DFT results

Within DFT-PBE, the (111) LaIn3 surface in Pm-3m, cubic (d_slab = 11.1 Å) is found to have a surface energy of 0.69 J/m².
Within DFT-r2SCAN, Ti2HfCN2 in P3m1, trigonal is found to have an energy of formation of -1.68 eV per atom.
In experiments on IrTe2 (C2), the volume is 23.77 Å³/atom (100 K, diffraction). IrTe2 in C2/m, monoclinic was studied in DFT-PBE, where its volume equals 24.7 Å³ per atom.
Co3NiSi2 in Pm, monoclinic was studied in SCAN, where its density of states within about 0.4 eV of the Fermi level equals 0.483 states/eV per atom, its spin polarisation near the Fermi level equals -18.06 % and its largest spin moment on one atom equals 1.138 μB.
The (11-20) surface of SnPbSSe in P3m1 (6.1 Å film) was studied in DFT-PBEsol (remark: doubtful: the cells may differ in a second way, such as a distortion that only some of them made, so their differences needn't come from the stated change), where its electron affinity equals 4.15 eV.
Within PET-OMAD-S (machine-learned potential), Sc4InGa3N8 in P2/m, monoclinic is found to have a shear modulus (Hill average) of 127.7 GPa, a Young's modulus (Hill average) of 302.6 GPa and a highest zone-centre vibration of the computed cell of 660.7 cm⁻¹.
Within DFT-PBEsol, AgAsO2 in C2, monoclinic is found to have a lattice constant a of 9.254 Å, a lattice constant b of 4.456 Å, a lattice constant c of 6.696 Å, a density of 5.501 g/cm³, a mean distance to the nearest neighbour of 1.896 Å and a β of the conventional cell of 110.1 °.
Within revTPSS, Zr2Ti2C3N in R3m, rhombohedral (remark: doubtful: it includes the strain energy of another functional's geometry) is found to have an energy of formation of -1.19 eV per atom.
Within DFT-PBEsol, the (001) HfTi2V2N5 surface in Immm, orthorhombic (d_slab = 7.5 Å) is found to have a surface energy of 2.87 J/m².
A neutral Nb-on-Cr antisite defect in cubic Laves phase NbCr2 (24-atom host supercell, Cr-rich regime) was studied in DFT-PBEsol, where its defect formation energy equals 0.83 eV.
the (010) HfTiO4 surface in Pc, monoclinic (d_slab = 10.0 Å) was studied in CHGNet 0.3.0 (machine-learned potential), where its surface energy equals 1.09 J/m².
the (11-20) SnGeSb2 surface in R3m, rhombohedral (d_slab = 9.7 Å) was studied in DFT (LDA) (remark: doubtful), where its density of states within about 0.2 eV of the Fermi level equals 0.340 states/eV per atom.
Within DFT-PBEsol, the (010) surface of HfTiGe2 in Amm2 (5.7 Å film) is found to have a surface energy of 1.80 J/m².
Within PET-MAD-S 1.6 (machine-learned potential), In5PAs4 in I-4m2, tetragonal is found to have a shear modulus (Hill average) of 24.82 GPa, a Young's modulus (Hill average) of 65.05 GPa, an elastic constant C11 of 96.55 GPa, an elastic constant C12 of 27.88 GPa, an elastic constant C13 of 46.96 GPa and an elastic constant C33 of 78.47 GPa.
Within DFT-PBE, SnGe2 in P3m1, trigonal is found to have a lattice constant a of 4.289 Å and a lattice constant c of 10.52 Å.
Within DFT (LDA), the (11-20) surface of TiMoN2 in P-6m2 (7.1 Å film) (remark: doubtful: it includes the strain energy of another functional's geometry) is found to have a surface energy of 3.28 J/m².
Within SevenNet-0 (machine-learned potential), CoPtNi in P4/nmm, tetragonal is found to have a shear modulus (Hill average) of 59.00 GPa, a Young's modulus (Hill average) of 164.2 GPa, an elastic constant C11 of 347.5 GPa, an elastic constant C12 of 190.7 GPa, an elastic constant C13 of 234.7 GPa and an elastic constant C33 of 264.9 GPa.
Within WC, LaYSe2 in P4/mmm, tetragonal (remark: doubtful: it includes the strain energy of another functional's geometry) is found to have an energy of mixing from LaSe and YSe in the Fm-3m structure of 38.54 meV/atom.
Within DFT-PBEsol, the (110) surface of TaAl in P4/mmm (9.9 Å film) is found to have a mean distance to the nearest neighbour of 2.783 Å, a distance between the film's outermost nuclei of 7.983 Å and a shortest distance between two atoms of 2.745 Å.
InBGaAl2P5 in R3m was studied in PET-MAD-S 1.6 (machine-learned potential), where its elastic constant C44 equals 43.84 GPa, its highest zone-centre vibration of the computed cell equals 705.5 cm⁻¹ and its energy of mixing from In2GaAl2P5 and B2GaAl2P5 in the R3m structure equals 58.73 meV/atom.
A Cd substitutional on Al in cubic Laves phase CaAl2 (on 1 of 32 sublattice sites) was studied in r2SCAN+rVV10 (remark: doubtful), where its substitution energy equals 0.36 eV.
Within revPBE, Si2GeSn in R3m, rhombohedral is found to have a calculated gap between filled and empty levels of 0.000 eV.
When MoS2 (R3m) is measured, the volume is 17.73 Å³/atom (diffraction). Within PET-OMat-S+D3(BJ) (machine-learned potential), 3R-MoS2 in R3m is found to have a volume of 17.5 Å³ per atom.
A Si substitutional on Al in GaAlSb2 in Pmc2_1, orthorhombic (on 1 of 8 sublattice sites) was studied in DFT-PBEsol, where its lattice constant a equals 4.334 Å, its lattice constant b equals 7.539 Å, its lattice constant c equals 7.090 Å, its mean distance from the doped site to its 4 nearest neighbours equals 2.615 Å and its change in volume per atom equals 0.173 %.